Computed values

According to DFT-HSE06, baddeleyite titanium(IV) oxide (+2% biaxial strain in the (100) plane) has a calculated E_g^dir of 3.799 eV. Experiment gives unstrained TiO2 (anatase, I41/amd) a smallest direct gap of 3.5 eV. At the DFT-PBE level, rhombohedral BaFe2HfO6 (No. 146) (+1% biaxial strain in the (10-10) plane) (remark: doubtful) shows an effective mass of electrons of 7.27 m₀. At the DFT-PBE level, hexagonal Ru2Si (No. 194) (at 3 GPa) shows a volume of 13 Å³/atom. According to DFT-PBEsol, hexagonal Ti7V (No. 187) has an enthalpy of formation of 0.1 eV/atom. According to DFT-PBE, fresnoite (Ba2TiSi2O8) (+1.5% biaxial strain in the (001) plane) has a volume of 15 Å³/atom. Measurements on unstrained Ba2TiSi2O8 (P4bm) find a volume of 14.54 Å³/atom (diffraction). At the DFT-PBEsol level, rhombohedral Hf6TaC7 (No. 166) shows an enthalpy of formation of -1.0 eV/atom. According to DFT-PBE, Sc5InN6 (Cmmm) (+1% biaxial strain in the (100) plane) has a hole eff. mass (directional harmonic avg.) of 0.345 m₀, a strain energy per atom of 2.587 meV per atom and an average in-plane stress (tensile positive) of 3.617 GPa. At the DFT-PBE level, a sheet of HfSe2 (hafnium(IV) selenide) (on the lattice of HfS2) shows a calculated E_g^dir of 1.408 eV. At the DFT-PBEsol level, hcp Ni (P63/mmc) (remark: without LO-TO splitting) shows a maximum zone-center phonon frequency (no LO-TO splitting) of 305 cm^-1. At the DFT-PBEsol level, tetragonal LaB12Ge (No. 123) shows a volume of 10 Å³/atom. According to GLLB-SC, tetragonal ordered Si0.25Ge0.75 (No. 115) (-3% biaxial strain in the (001) plane) has a calculated bandgap of 0.3 eV. At the DFT-PBE level, orthorhombic Al2In2BiAs2Sb (No. 25) (-2% uniaxial strain along [010]) shows a lattice parameter along the a axis of 4.453 angstrom, a b lattice parameter of 8.573 angstrom, a lattice constant c of 6.319 angstrom, a D_calc of 5.261 g/cc, a mean distance to the closest neighbouring atom of 2.623 angstrom and a distance from aluminum to the closest atom in its first coordination shell of 2.535 angstrom.